{"formula": "VCr3Ga2C2", "sg": "P3m1, no. 156", "xc": "r²SCAN", "volume [Å³ per atom]": 11}
{"formula": "YCu2Te3", "sg": "C2/m", "xc": "GGA-PBEsol", "volume [Å³ per atom]": 26}
{"formula": "Sr3AlO4F", "sg": "I4/mcm", "xc": "r²SCAN", "volume [Å³ per atom]": 14}
{"formula": "CuHg2InS4", "sg": "I-4, no. 82", "xc": "r²SCAN", "volume [Å³ per atom]": 24}
{"formula": "Ti12Sn3O28(CO4)", "sg": "C2, no. 5", "xc": "r²SCANh", "volume [Å³ per atom]": 10}
{"formula": "TiSn3O8", "sg": "Immm, no. 71", "xc": "r²SCAN", "volume [Å³ per atom]": 12}
{"formula": "BaIrF6", "sg": "R-3", "xc": "r²SCAN", "volume [Å³ per atom]": 14, "observed": "volume = 14.38 Å³/atom (293 K, diffraction)"}
{"formula": "Ti3MoRe2", "sg": "Cmmm, no. 65", "xc": "r²SCAN", "volume [Å³ per atom]": 15}
{"formula": "BaPt", "sg": "P63/mmc, no. 194", "xc": "GGA-PBEsol", "volume [Å³ per atom]": 29, "observed": "volume = 30.01 Å³/atom (293 K, diffraction)"}
{"formula": "CaCd15O16", "sg": "Im-3m, no. 229", "xc": "HSE06", "volume [Å³ per atom]": 13}
{"formula": "Sr3SiO5", "sg": "P4/ncc, no. 130", "xc": "HSE06", "volume [Å³ per atom]": 15, "observed": "volume = 14.45 Å³/atom (diffraction)"}
{"formula": "MgIr4B4", "sg": "P42/n, no. 86", "xc": "r²SCAN", "volume [Å³ per atom]": 12}
{"formula": "Tl3NbSe4", "sg": "I-43m, no. 217", "xc": "r²SCAN+rVV10", "volume [Å³ per atom]": 30}
{"formula": "Ca4Al6O12Te", "sg": "I-43m, no. 217", "xc": "r²SCAN", "volume [Å³ per atom]": 17}
{"formula": "Co3O4", "sg": "Fd-3m, no. 227", "xc": "r²SCAN", "volume [Å³ per atom]": 9, "observed": "volume = 9.43 Å³/atom (301 K, diffraction)"}
{"formula": "LaMnN2", "sg": "I-42d, no. 122", "xc": "r²SCAN", "volume [Å³ per atom]": 14}